Simulation summary

r2SCAN run on Zn2STe (Cm) finished: volume = 23.8 Å³/atom
PET-OMAD-S (machine-learned potential) run on W2MoN3 (P3m1) finished: volume = 11.5 Å³/atom
HSE06@PBE run on cubic AlF3 finished: theoretical smallest direct gap = 10.79 eV [experiment: AlF3 (R-3c): band gap = 11.0 eV (approximate value)]
LAK run on cubic PtCo (Pm-3m) finished: density of states within about 0.2 eV of the Fermi level = 0.729 states/eV per atom, mean Fermi velocity = 4.664 10⁵ m/s, spin polarisation near the Fermi level = -72.80 %, largest spin moment on one atom = 2.286 μB [experiment: PtCo (P4/mmm): ordered moment = 1.7 μB (for Co, on a powder)]
PBEsol run on orthorhombic ZnPbSeTe (Fmmm) finished: formation energy = -0.04 eV/atom
PBE run on triclinic Bi3PO7 (P-1) finished: volume = 14.0 Å³/atom
PET-OMat-S (machine-learned potential) run on trigonal In6PAs5 (P3m1) finished: elastic constant C44 = 23.40 GPa, Poisson's ratio (Hill average) = 0.272, Vickers hardness (empirical estimate) = 4.023 GPa, longitudinal speed of sound in a polycrystal = 4.044 km/s, transverse speed of sound in a polycrystal = 2.263 km/s, elastic Debye temperature = 243.8 K
MACE-MPA-0 (machine-learned potential) run on LuAlO3 (Imma) finished: volume = 10.1 Å³/atom
PBEsol run on Fe (Fm-3m) (remark: doubtful) finished: volume = 9.9 Å³/atom [experiment: volume = 11.58 Å³/atom (diffraction)]
SevenNet-l3i5 (machine-learned potential) run on monoclinic CuInO (C2/m) finished: shear modulus (Hill average) = 10.55 GPa, Young's modulus (Hill average) = 29.90 GPa
PBE+D3(BJ) run on In4TeSe2S (P3m1) finished: lowest optical phonon at the zone centre (negative if imaginary) = 16.71 cm⁻¹
PBEsol run on orthorhombic Na2KCl3 (Immm) finished: lattice constant a = 4.084 Å, lattice constant b = 5.917 Å, lattice constant c = 12.37 Å, density = 2.127 g/cm³, mean distance to the nearest neighbour = 2.822 Å
AM05 run on Ge2SnS2Te (Imm2) finished: volume = 23.9 Å³/atom
PBEsol run on NiAs-type CuSn finished: formation energy = 0.00 eV/atom
PBEsol run on tetragonal ScBN2 (P4/mmm) finished: lowest optical phonon at the zone centre (negative if imaginary) = -742.0 cm⁻¹
r2SCAN run on ThPt2Ge2 (P4/nmm), +2% biaxial strain in the (001) plane (remark: doubtful) finished: energy relative to the unstrained cell = 7.680 meV/atom
r2SCAN run on TiGe2TaO6 (Fm-3m) finished: density of states within about 0.2 eV of the Fermi level = 0.442 states/eV per atom
PBE+D3(BJ) run on tetragonal AgInF2Cl2 (P4mm), at 3 GPa finished: density of states within about 0.2 eV of the Fermi level = 0.204 states/eV per atom
PBE run on rhombohedral GaIn2LuO6 (R3) finished: formation energy = -2.12 eV/atom
PBE run on tetragonal Ti2BiNaO6 (P4mm) (remark: doubtful) finished: electron effective mass = 0.82 m_e
PBE run on MoSnNb2S8, free-standing 2D crystal, +0.8% uniaxial strain along a shortest lattice vector finished: work function = 5.93 eV
vdW-DF-C09 run on MgZn2O3 (P3m1), +3% biaxial strain in the (0001) plane, other dimensions held finished: hole mass (harmonic mean over directions) = 0.791 m_e
PBE run on EuNi2As2 (I4/mmm) finished: lattice constant a = 4.110 Å, lattice constant c = 10.14 Å, density = 8.130 g/cm³, mean distance to the nearest neighbour = 2.539 Å [experiment: a = 4.114, c = 10.091 Å (tetragonal ThCr2Si2-type, single crystal, 300 K, diffraction)]
PBE run on monoclinic LuY2LaO6 (Cm), -0.75% biaxial strain in the (100) plane finished: lattice constant a = 13.55 Å, lattice constant b = 3.518 Å, lattice constant c = 6.709 Å, density = 6.781 g/cm³, mean distance to the nearest neighbour = 2.233 Å, shortest distance from O to its first shell of neighbours = 2.174 Å